r2SCAN meta-GGA gives RuB2 (R-3m) an atomic volume of 9 Å³/atom. When RuB2 (Pmmn) is measured, the volume is 8.97 Å³/atom (diffraction). r2SCAN+rVV10 predicts that orthorhombic Ba10 Ga4 O1 (I222, orthorhombic) has an atomic volume of 40 Å³/atom. r2SCAN meta-GGA predicts that monoclinic Ga1 Rb1 Se2 (C2/c, monoclinic) has an atomic volume of 30 Å³/atom. r2SCAN meta-GGA predicts that MgCr2N3 (P-3m1) has an atomic volume of 9 Å³/atom. r2SCAN meta-GGA gives Ge5Se4S (C2/m) an atomic volume of 22 Å³/atom. r2SCAN meta-GGA gives Ba3Ca4H12Br2 (P-6) an atomic volume of 16 Å³/atom. HSE06 hybrid DFT predicts that rhombohedral Gd3O(CO3)3(OH) (R3, rhombohedral) has an atomic volume of 11 Å³/atom. r2SCAN meta-GGA gives Sc4Hf2Ta4SnC8 (P2/m) an atomic volume of 14 Å³/atom. r2SCAN meta-GGA gives tetragonal As1 Ca3 Te1 (I4/mmm, tetragonal) an atomic volume of 29 Å³/atom. r2SCAN meta-GGA predicts that orthorhombic SmTaON2 (samarium tantalum oxynitride) (P212121, orthorhombic) has an atomic volume of 13 Å³/atom. HSE06 hybrid DFT gives monoclinic Cd1 O13 Sn5 Zr1 (C2/m, monoclinic) an atomic volume of 12 Å³/atom. r2SCAN meta-GGA predicts that tetragonal Ag1 S2 Tm1 (I41md, tetragonal) has an atomic volume of 21 Å³/atom. r2SCAN meta-GGA gives trigonal Cs1 N8 Sc3 Zr4 (P3m1, trigonal) an atomic volume of 13 Å³/atom. r2SCAN+rVV10 predicts that Zn2In2Te5 (C2) has an atomic volume of 32 Å³/atom. r2SCAN meta-GGA gives cubic Hf15 Os16 (Fm-3m, cubic) (no spin) an atomic volume of 17 Å³/atom. r2SCAN+D4 predicts that hexagonal Al2 Sc2 Te5 (P63/mmc, hexagonal) has an atomic volume of 30 Å³/atom. r2SCAN meta-GGA gives orthorhombic Cs1 Cu1 Np1 S1 Se2 (Cmcm, orthorhombic) an atomic volume of 28 Å³/atom. HSE06 hybrid DFT gives Bi2MoO6 (Aea2) an atomic volume of 14 Å³/atom. When Bi2MoO6 (Pca21) is measured, the volume is 13.64 Å³/atom (diffraction). r2SCAN+rVV10 predicts that tetragonal Al1 Ba1 Ga2 Li1 N4 (I4/m, tetragonal) has an atomic volume of 12 Å³/atom. DFT-LDA gives orthorhombic Ir3 Pt1 Sn4 (Pmn21, orthorhombic) an atomic volume of 19 Å³/atom. r2SCAN meta-GGA gives tetragonal La2 O1 Sn1 (P4/nmm, tetragonal) an atomic volume of 27 Å³/atom. r2SCAN meta-GGA gives triclinic Bi4 O19 Ru6 (P1, triclinic) an atomic volume of 12 Å³/atom. DFT (PBEsol) gives trigonal Co1 Ga1 Ge2 Ni1 (P3m1, trigonal) an atomic volume of 14 Å³/atom. r2SCANh gives triclinic Cd7 In1 P16 (P1, triclinic) (no spin) an atomic volume of 23 Å³/atom.